First-principles data

Al3Ag (space group Pm-3m); optB88-vdW; average volume per atom 17.3 Å³/atom
HgP4 (space group P21/c); DFT (PBEsol); average volume per atom 20.8 Å³/atom
monoclinic GaAlO₃ (space group Cm); DFT-LDA; average volume per atom 9.8 Å³/atom
hexagonal MoSeTe (space group P6₃mc); PBE+D3(BJ); average volume per atom 21.7 Å³/atom
monoclinic InSb₃Te₆ (space group Cm); DFT-LDA; average volume per atom 30.8 Å³/atom
BaSrTi2O6 (space group P4/mmm); DFT (PBE); average volume per atom 12.6 Å³/atom
trigonal ordered Hf₀.₇₅Zr₀.₂₅Se₂ (space group P3̄m1); MACE-MPA-0+D3(BJ) (machine-learned potential); average volume per atom 24.1 Å³/atom
rhombohedral Sb₂SeTe₂ (space group R3m); PBE+D3(BJ); average volume per atom 29.4 Å³/atom [expt.: Sb2SeTe2 (R-3m): volume 30.32 Å³/atom (302 K, diffraction)]
BeFeCo2 (space group Fm-3m); MACE-MPA-0 (machine-learned potential); average volume per atom 10.4 Å³/atom
orthorhombic TiPdSi₂ (space group Pmn2₁); DFT (PBEsol); average volume per atom 14.1 Å³/atom
trigonal ZrMoTeO₈ (space group P3m1); PBE+D3(BJ); average volume per atom 16.8 Å³/atom
Sn3N4 (space group I-43d); r2SCAN meta-GGA; average volume per atom 14.9 Å³/atom
cubic Ca₄Cl₅F₃ (space group P4̄3m); DFT-LDA; average volume per atom 19.5 Å³/atom
rhombohedral Ag₃SbSe₃ (space group R3c); AM05; average volume per atom 22.9 Å³/atom
tetragonal ordered W₀.₅Mo₀.₅O₃ (space group P4cc); DFT-LDA; average volume per atom 12.9 Å³/atom
monoclinic ordered Sn₀.₀₆₂₅Ge₀.₀₆₂₅Si₀.₈₇₅ (space group Cm); GFN1-xTB (tight binding); average volume per atom 22.6 Å³/atom
orthorhombic HfWO₄ (space group Pmmm); MACE-MPA-0 (machine-learned potential); average volume per atom 12.7 Å³/atom
tetragonal NbAs (space group I4₁md); r2SCAN meta-GGA; average volume per atom 17.6 Å³/atom [expt.: volume 17.39 Å³/atom (diffraction)]
monoclinic ZrTa₂Ga₉ (space group C2/m); DFT (PBE); average volume per atom 16.6 Å³/atom
perovskite MgGeO₃ (space group Pnma); MACE-MPA-0 (machine-learned potential); average volume per atom 9.5 Å³/atom [expt.: MgGeO3 (C2/c): volume 10.88 Å³/atom (293 K, diffraction)]
monoclinic Mg₃WO₆ (space group P2₁/c); r2SCAN meta-GGA; average volume per atom 10.2 Å³/atom
3R-InSe; PBE+D3; average volume per atom 30.2 Å³/atom
KHS (space group P21/m); MACE-MPA-0 (machine-learned potential); average volume per atom 24.2 Å³/atom
InAl2BP4 (space group P3m1); DFT (PBEsol); average volume per atom 19.4 Å³/atom
wurtzite InAs (space group P63mc); MACE-MPA-0 (machine-learned potential); average volume per atom 29.7 Å³/atom [expt.: InAs (F-43m): volume 27.79 Å³/atom (diffraction)]
orthorhombic NbMnP (space group Pnma); CHGNet 0.3.0 (machine-learned potential); average volume per atom 13.2 Å³/atom
MgZnCd4O6 (space group C2); SevenNet-0+D3(BJ) (machine-learned potential); average volume per atom 15.0 Å³/atom
Hf3As2 (space group C2/m); DFT (PBEsol); average volume per atom 19.0 Å³/atom
PtPdNi2Ge4 (space group Pm); MACE-MPA-0 (machine-learned potential); average volume per atom 15.3 Å³/atom
tetragonal LiSbSe₂ (space group I4₁/amd); DFT (PBEsol); average volume per atom 22.4 Å³/atom
orthorhombic Ga₃Al₂P₂As₃ (space group Imm2); PET-OMat-S (machine-learned potential); average volume per atom 22.5 Å³/atom
WC-type MoN; rSCAN; average volume per atom 10.1 Å³/atom [expt.: MoN (P63mc): volume 10.01 Å³/atom (diffraction)]